DFT results

compound & space group & system & expt. & functional & remark & result \\
\hline
6H-ZnS & - & Ti dopant on a Zn site (site 1 of 3), 1 in 18 & undoped ZnS (6H, P63mc): band gap = 3.84 eV & HSE & doubtful & calculated largest spacing between adjacent energy levels near the Fermi level 1.617 eV \\
triclinic ordered PbS$_{0.5}$Te$_{0.5}$ & P1 & P dopant on a S site (site 2 of 3), 1 in 6 & - & HSE & - & calculated largest spacing between adjacent energy levels near the Fermi level 0.575 eV; calculated occupied-unoccupied gap 0.000 eV \\
monoclinic ordered GeS$_{0.25}$Se$_{0.75}$ & Pc & neutral Ge vacancy (site 2 of 4), 32-atom cell & GeS0.25Se0.75 (alloy, Pnma): band gap = 1.27 eV (nanostructure, diffuse reflectance) & DD-RSH-CAM & - & calculated largest spacing between adjacent energy levels near the Fermi level 0.839 eV; calculated occupied-unoccupied gap 0.558 eV \\
SrYAgSe3 & Cmcm & - & - & HSE & - & calculated largest spacing between adjacent energy levels near the Fermi level 2.214 eV; calculated occupied-unoccupied gap 2.214 eV \\
majindeite (Mg$_{2}$Mo$_{3}$O$_{8}$) & - & Sn dopant on a Mo site, 1 in 6 & - & HSE & doubtful: a label or description may not fit the structure that was computed & calculated largest spacing between adjacent energy levels near the Fermi level 1.122 eV; calculated occupied-unoccupied gap 1.122 eV \\
monoclinic YCuTe$_{2}$ & P2/m & Ag dopant on a Cu site, 25% Ag & undoped YCuTe2 (low-temperature trigonal, P-3m1): band gap = 0.6 eV (ceramic) & DD-r2SCANH & - & calculated largest spacing between adjacent energy levels near the Fermi level 1.142 eV; calculated occupied-unoccupied gap 1.142 eV \\
delafossite AgAlO$_{2}$ & R$\bar{3}$m & Te dopant on an Ag site, 14.3% Te & undoped AgAlO2 (3-layer polytype, R-3m): band gap = 3.2 eV (powder, diffuse reflectance) & GGA-PBEsol & - & calculated largest spacing between adjacent energy levels near the Fermi level 0.814 eV; calculated occupied-unoccupied gap 0.000 eV \\
HgSe & - & neutral Hg vacancy in a sheet, 32-atom cell & - & HSE03 & - & calculated largest spacing between adjacent energy levels near the Fermi level 1.863 eV; calculated occupied-unoccupied gap 1.863 eV \\
monoclinic ordered In$_{0.4}$Ga$_{0.6}$P & C2 & - & In0.4Ga0.6P (alloy, F-43m): band gap = 1.85 eV (approximate; 30-35 nm film made by In ion implantation of GaP(111) and annealing) & r2SCANh & - & calculated largest spacing between adjacent energy levels near the Fermi level 2.218 eV; calculated occupied-unoccupied gap 2.218 eV \\
ZnAl2Se4 & I41/amd & - & ZnAl2Se4 (I-4): band gap = 3.5 eV (single crystal, 298 K) & PBEsol+U & - & calculated largest spacing between adjacent energy levels near the Fermi level 1.548 eV; calculated occupied-unoccupied gap 1.548 eV \\
monoclinic Be$_{2}$HgZnS$_{4}$ & Cm & neutral Zn antisite on the Be site (site 1 of 2), 32-atom cell & - & r2SCAN+D4 & - & calculated largest spacing between adjacent energy levels near the Fermi level 2.169 eV; calculated occupied-unoccupied gap 2.169 eV \\
YGaO3 & C2/c & Cl substituting for O (site 1 of 3), 1 in 24 & - & r2SCAN+rVV10 & - & calculated largest spacing between adjacent energy levels near the Fermi level 2.224 eV; calculated occupied-unoccupied gap 0.678 eV \\
tetragonal Cu$_{2}$InAlTe$_{4}$ & I$\bar{4}$2m & Ag dopant on a Cu site, 25% Ag & - & HSE & - & calculated largest spacing between adjacent energy levels near the Fermi level 1.078 eV; calculated occupied-unoccupied gap 1.078 eV \\
rhombohedral GeSb$_{2}$Te$_{4}$ & R3m & - & - & HSE & doubtful & calculated largest spacing between adjacent energy levels near the Fermi level 0.583 eV; calculated occupied-unoccupied gap 0.583 eV \\
ilmenite-type ZnSiO$_{3}$ & R$\bar{3}$ & - & - & DD-RSH-CAM & - & calculated largest spacing between adjacent energy levels near the Fermi level 7.869 eV; calculated occupied-unoccupied gap 7.869 eV \\
orthorhombic ordered Mg$_{0.875}$Zn$_{0.125}$O & Pmmm & neutral Mg vacancy (site 2 of 4), 32-atom cell & - & LDA & - & calculated largest spacing between adjacent energy levels near the Fermi level 3.956 eV; calculated occupied-unoccupied gap 0.000 eV \\